Computed values

1. cubic hafnium oxide (space group Fm-3m): DFT (r2SCAN) E_form -3.85 eV/atom; vs experiment: HfO2 (phase not stated): formation enthalpy = -1145.5 kJ/mol
2. rhombohedral Be2 Cd3 S5 (space group R3m): PET-OMat-S (machine-learned potential) E_form -0.67 eV/atom
3. MnCoNi6 (space group R-3m): DFT (LDA) (remark: doubtful: it includes the strain energy of another functional's geometry) E_form 0.12 eV/atom
4. monoclinic Cd1 O2 Sn1 (space group P2_1/m): DFT (r2SCAN) mean atomic volume 17.2 Å³/atom
5. trigonal Hf1 N2 Zr1 (space group P-3m1): PET-OMat-S (machine-learned potential) E_form -1.81 eV/atom
6. orthorhombic In2 N1 Sb1 (space group Pmn2_1): DFT (PBE) crystal density 6.289 g/cc, ⟨dNN⟩ 2.361 Å, unit-cell parameter a 3.951 Å, unit-cell edge length b 8.567 Å, c lattice constant 5.701 Å, average N-site bond length (4 nearest neighbors) 2.249 Å
7. ZrN (space group P63/mmc): MS2 (remark: doubtful) Fermi velocity averaged over the Fermi surface 4.713 10⁵ m/s
8. tetragonal Cs1 F2 K1 (space group P4/mmm): DFT (PBEsol) (remark: doubtful) hole eff. mass (directional harmonic avg.) 1.493 m_0
9. hexagonal N2 Ta1 V1 (space group P-6m2), biaxial ε∥ = -1.2%, (10-10) plane: SCAN calculated band gap 0.00 eV
10. α-germanium telluride (space group R3m), biaxial ε∥ = -1.5%, (0001) plane: MACE-MPA-0 (machine-learned potential) energy relative to the unstrained structure 2.670 meV per atom, ⟨σ∥⟩ (tension positive) -0.982 GPa
11. spinel zinc thiochromite (space group Fd-3m), -0.5% strain applied along the [001] axis: PET-OMat-S (machine-learned potential) (remark: without LO-TO splitting) top zone-centre optical mode 369 1/cm
12. tetragonal Ga1 N2 Y1 (space group P4/mmm), fixed YInN2 cell: DFT (PBE) Fermi velocity averaged over the Fermi surface 3.237 10⁵ m/s, shear modulus (VRH average) 73.79 GPa, Young's modulus (Voigt–Reuss–Hill average) 178.4 GPa, C11 233.8 GPa, C12 6.28 GPa, C13 69.52 GPa
13. tetragonal Cd1 Te2 Zn1 (space group P-4m2), +1.6% strain applied along the [001] axis: DFT (PBEsol) mean atomic volume 30.8 Å³/atom
14. orthorhombic In1 Na1 Y2 Zn8 (space group Pmm2), -0.8% strain applied along the [001] axis: DFT (PBE) unit-cell parameter a 4.496 Å, unit-cell edge length b 6.708 Å, c lattice constant 7.710 Å, crystal density 5.990 g/cc, ⟨dNN⟩ 2.734 Å, d_min(Zn–first shell) 2.574 Å
15. CdPtH6 (space group R-3), at 1.5 GPa: DFT (PBEsol) ΔV/V0 -3.966 %
16. monoclinic Al1 As7 In6 (space group Cm): r2SCAN+D3(BJ) (remark: doubtful: it includes the strain energy of another functional's geometry) E_form -0.40 eV/atom
17. As1 Ga2 Sb1 Se3 Te3, free-standing 2D crystal: DFT (PBEsol) (remark: doubtful) electron affinity 5.17 eV
18. cubic SRO (space group Pm-3m), under 2.5 GPa: DFT (PBEsol) unit-cell parameter a 3.894 Å, crystal density 6.657 g/cc, ⟨dNN⟩ 2.108 Å, d_min(O–first shell) 1.947 Å, distance from oxygen to the furthest atom in its first coordination sphere 1.947 Å, ΔV/V0 -1.307 %; vs experiment: SrRuO3 (orthorhombic, Pnma) at ambient pressure: density = 6.484 g/cm³
19. orthorhombic Bi1 Hf2 K1 O6 (space group Amm2): DFT (PBE) mean atomic volume 14.2 Å³/atom
20. tetragonal Ag1 Pt1 (space group P4/mmm): DFT (PBE) DOS near EF (about ±0.2 eV) 0.642 states/eV per atom, shear modulus (VRH average) 40.97 GPa, Young's modulus (Voigt–Reuss–Hill average) 113.1 GPa, C11 270.8 GPa, C12 88.57 GPa, C13 127.6 GPa
21. monoclinic O4 Si1 Sn1 (space group P2_1): DFT (PBEsol) min. optical phonon freq. at Γ (imag. as negative) -29.78 1/cm
22. tetragonal Co2 Ge2 Ni1 Pt1 Si2 (space group I4mm): DFT (PBEsol) mean atomic volume 12.7 Å³/atom
23. hexagonal Cr1 Ge3 La1 (space group P6_3/mmc), under biaxial strain of +3% in the (10-10) plane, other dimensions fixed: PET-OMat-S (machine-learned potential) energy relative to the unstrained structure 18.97 meV per atom, ⟨σ∥⟩ (tension positive) 4.849 GPa
24. tetragonal In1 N2 Sc1 (space group P4/mmm), +1% strain applied along the [001] axis: DFT (PBEsol) energy relative to the unstrained structure 0.890 meV per atom, σ (uniaxial, tension positive) 2.273 GPa
25. rhombohedral Bi2 Ga1 O6 Sc1 (space group R-3): DFT (PBEsol) unit-cell parameter a 5.674 Å, c lattice constant 13.56 Å, crystal density 8.283 g/cc, ⟨dNN⟩ 2.082 Å, d_min(O–first shell) 1.990 Å, distance from oxygen to the furthest atom in its first coordination sphere 2.102 Å
26. monoclinic Mo1 Nb1 W2 (space group Pm), under 2 GPa: DFT (r2SCAN) distance from molybdenum to the furthest atom in its first coordination sphere 2.785 Å, ΔV/V0 -0.724 %
27. rock-salt sodium fluoride (space group Fm-3m): MACE-MPA-0 (machine-learned potential) mean atomic volume 13.3 Å³/atom; vs experiment: volume = 12.44 Å³/atom (303 K, diffraction)
28. rhombohedral Ge1 O4 Zn3 (space group R3m), biaxial ε∥ = +1%, (0001) plane: hybrid DFT (HSE06) calculated minimum direct energy gap 2.060 eV
29. Mg2SeSO8 (space group Amm2): SevenNet-0 (machine-learned potential) shear modulus (VRH average) 38.54 GPa, Young's modulus (Voigt–Reuss–Hill average) 94.81 GPa
30. monoclinic Al1 Ga4 In1 N6 (space group Cm): DFT (LDA) hole eff. mass (directional harmonic avg.) 0.509 m_0
31. trigonal Mg4 Se1 Te3 (space group P3m1): RPBE mean atomic volume 34.2 Å³/atom
32. orthorhombic Cd2 Te3 Zn1 (space group Cmc2_1): DFT (PBEsol) hole eff. mass (directional harmonic avg.) 0.178 m_0